First-principles data

merenskyite (PdTe2), under uniaxial strain of -1% in the [1-100] direction
functional: MACE-MPA-0 (machine-learned potential)
remark: without LO-TO splitting
highest zone-center phonon: 155 cm⁻¹

wurtzite ZnO, +2.4% [0001] uniaxial strain, lateral dimensions fixed
functional: DFT (r2SCAN)
remark: without LO-TO splitting
highest zone-center phonon: 531 cm⁻¹
experiment: ZnO (P63mc): highest zone-centre phonon = 552 cm⁻¹ (the silent B1 mode, at 10 K, by inelastic neutron scattering, on a single crystal)

Pb4S3Se (Pm)
functional: DFT-PBEsol
remark: without LO-TO splitting
highest zone-center phonon: 115 cm⁻¹

SiGe (P-6m2), -1.5% biaxial strain in (10-10), no Poisson relaxation
functional: DFT-PBEsol
remark: without LO-TO splitting
highest zone-center phonon: 483 cm⁻¹
experiment: Si0.5Ge0.5 (diamond-type random alloy, Fd-3m): highest zone-centre phonon = 490 cm⁻¹ (film, 300 K, Raman scattering)

anti-CdCl2-type Cs2O, -2.25% equibiaxial strain in (0001)
functional: revPBE+D3(BJ)
remark: without LO-TO splitting
highest zone-center phonon: 305 cm⁻¹

Co3Cu (P4/mmm)
functional: EAM (force field)
remark: without LO-TO splitting
highest zone-center phonon: 310 cm⁻¹

InGaAsBi (Pmm2)
functional: RPBE
remark: without LO-TO splitting
highest zone-center phonon: 197 cm⁻¹

wurtzite CuCl (P63mc), -0.5% equibiaxial strain in (0001)
functional: PW91
remark: without LO-TO splitting
highest zone-center phonon: 247 cm⁻¹
experiment: unstrained CuCl (F-43m): highest zone-centre phonon = 173 cm⁻¹ (single crystal, 80 K, Raman)

PbCd3Se4 (R3m)
functional: PET-MAD-S 1.6 (machine-learned potential)
remark: without LO-TO splitting
highest zone-center phonon: 190 cm⁻¹

ScOBiS2 (P4/nmm)
functional: PBE+D3(BJ)
remark: without LO-TO splitting
highest zone-center phonon: 527 cm⁻¹

Pt2TaSi (Pmc21)
functional: PET-OMAD-S (machine-learned potential)
remark: without LO-TO splitting
highest zone-center phonon: 344 cm⁻¹

Cd5Pb3Te8 (Cm)
functional: PET-OMAD-S (machine-learned potential)
remark: without LO-TO splitting
highest zone-center phonon: 166 cm⁻¹

Al4P2AsSb (P-42m), under uniaxial strain of -2.4% in the [110] direction
functional: DFT-PBE
remark: without LO-TO splitting
highest zone-center phonon: 396 cm⁻¹

L12 TiCo3
functional: PET-OMat-S (machine-learned potential)
remark: without LO-TO splitting
highest zone-center phonon: 289 cm⁻¹

RbPbBr3 (Pm-3m), under 2 GPa pressure
functional: DFT (LDA)
remark: without LO-TO splitting
highest zone-center phonon: 156 cm⁻¹

Mn2InB2 (Cmmm)
functional: PET-OMat-S (machine-learned potential)
remark: without LO-TO splitting
highest zone-center phonon: 882 cm⁻¹

fluorite-type NiSi2, under uniaxial strain of -1% in the [110] direction
functional: GFN1-xTB (tight binding)
remark: without LO-TO splitting
highest zone-center phonon: 211 cm⁻¹

In4AlN2As3 (R3m)
functional: PET-OMAD-S (machine-learned potential)
remark: without LO-TO splitting
highest zone-center phonon: 498 cm⁻¹

Zr3MoN2 (Imm2)
functional: MACE-MPA-0 (machine-learned potential)
remark: without LO-TO splitting
highest zone-center phonon: 471 cm⁻¹

TiSiO4 (F-43m), +0.75% equibiaxial strain in (001)
functional: DFT-PBE
remark: without LO-TO splitting
highest zone-center phonon: 1048 cm⁻¹

Ca2ZrTiO6 (I4/m)
functional: WC
remark: without LO-TO splitting
highest zone-center phonon: 825 cm⁻¹

WN (P63/mmc)
functional: DFT-PBEsol
remark: without LO-TO splitting
highest zone-center phonon: 610 cm⁻¹

rock-salt TiN (Fm-3m)
functional: PET-MAD-S 1.6 (machine-learned potential)
remark: without LO-TO splitting
highest zone-center phonon: 535 cm⁻¹

FeS (P4/nmm), +1.6% equibiaxial strain in (001)
functional: PBE+D3(BJ)
remark: without LO-TO splitting
highest zone-center phonon: 407 cm⁻¹

CSiO4 (F-43m)
functional: AM05
remark: without LO-TO splitting
highest zone-center phonon: 1288 cm⁻¹

YP (Fm-3m), at the lattice parameters of ErP
functional: DFT-PBEsol
remark: without LO-TO splitting
highest zone-center phonon: 275 cm⁻¹

zinc blende CdS
functional: PBEsol+U
remark: without LO-TO splitting
highest zone-center phonon: 232 cm⁻¹
experiment: CdS (F-43m): highest zone-centre phonon = 246 cm⁻¹ (film, 4.1 nm, 100 K, in situ resonant Raman)

Cd3Zn3STe5 (P3m1)
functional: Stillinger-Weber (force field)
remark: without LO-TO splitting
highest zone-center phonon: 344 cm⁻¹

Y2O3 (R-3c)
functional: DFT-PBE
remark: without LO-TO splitting
highest zone-center phonon: 565 cm⁻¹
experiment: Y2O3 (Ia-3): highest zone-centre phonon = 592 cm⁻¹ (powder, Raman)

InLuO3 (R32), on the lattice of GaLuO3
functional: MACE-MPA-0+D3(BJ) (machine-learned potential)
remark: without LO-TO splitting
highest zone-center phonon: 728 cm⁻¹

ZrNbC2 (R-3m)
functional: DFT (r2SCAN)
remark: without LO-TO splitting
highest zone-center phonon: 682 cm⁻¹

MgAl2 (Fd-3m), +1.5% equibiaxial strain in (001)
functional: DFT-PBEsol
remark: without LO-TO splitting
highest zone-center phonon: 429 cm⁻¹